DFT results

1. Mg2NaKAs2 in Pmm2, #25, sulfur-on-arsenic substitution (site 2 of 2), under -1.5% of biaxial strain in the (100) plane, 1 in 8: MACE-MPA-0 (machine-learned potential) substitution energy -1.09 eV
2. CdTeMoO6 in P-421m, #113: DFT (PBE) (remark: doubtful) hole effective mass (harmonic mean over directions) 1.873 m_0
3. Co3FeZr2 in R-3m, #166: LAK DOS near EF (about ±0.4 eV) 0.773 states/eV per atom, spin polarisation in the vicinity of the Fermi level 3.49 %, maximum site-projected spin moment 2.727 Bohr magnetons
4. Sn2Li7 in Cmmm, #65: DFT (PBE) cell volume per atom 17.8 Å3/atom [expt.: volume 17.84 Å³/atom (diffraction)]
5. tungsten sulfoselenide (WSeS) in C2/m, #12, nanosheet, 2 layers: HSE06@PBE IP 5.28 eV
6. CoNiAl2 in Pmc21, (010) surface, 14.8 Å film: revPBE (remark: doubtful: it includes the strain energy of another functional's geometry) surface formation energy 2.08 J/m2
7. Al3NiPt in P3m1, #156: DFT (PBE) cell length a 4.151 angstrom, cell parameter along the c axis 5.075 angstrom, mass per unit volume 7.340 g cm⁻³, mean nearest-neighbour distance 2.486 angstrom, minimum interatomic distance 2.458 angstrom
8. Al5Mo (10-10) surface in P6322, #182, 12.7 Å film: EAM (force field) surface formation energy 1.33 J/m2
9. HgTe in P3221, (10-10) surface, 6.9 Å film: DFT (PBE) calculated minimum direct band gap 0.766 eV [expt.: bulk HgTe (zincblende, F-43m): band gap 0.0 eV (298 K, zero-gap, direct)]
10. MnP-type platinum silicide (010) surface, 7.2 Å film: DFT (PBEsol) (remark: doubtful) DOS near EF (about ±0.2 eV) 0.360 states/eV per atom
11. TiSSe, arsenic-on-sulfur substitution in a sheet, 1 in 12: DFT (PBE) workfunction 5.52 eV
12. MnV (110) surface in Pm-3m, #221, 4.1 Å film: DFT (PBEsol) (remark: doubtful) workfunction 4.61 eV
13. niobium nitride (NbN), (11-20) surface slab, about 9 Å thick, with Sc for the outermost Nb: DFT (PBEsol) mean nearest-neighbour distance 2.141 angstrom, thickness t measured between outermost atomic centres 7.319 angstrom, first-neighbor distance from a substitutional site to the film's host atoms 2.056 angstrom
14. NiPdGeSi in Pmn21, #31: SevenNet-0 (machine-learned potential) (remark: doubtful: it relaxed to a cell whose proportions differ from the given one's by over 8%) bulk modulus 140 GPa
15. CaC2-type lutetium dicarbide (100) surface, 7.0 Å film: DFT (r2SCAN) workfunction 3.38 eV
16. PbZnRh2Li4 in R3m, #160: DFT (PBEsol) DOS near EF (about ±0.4 eV) 0.340 states/eV per atom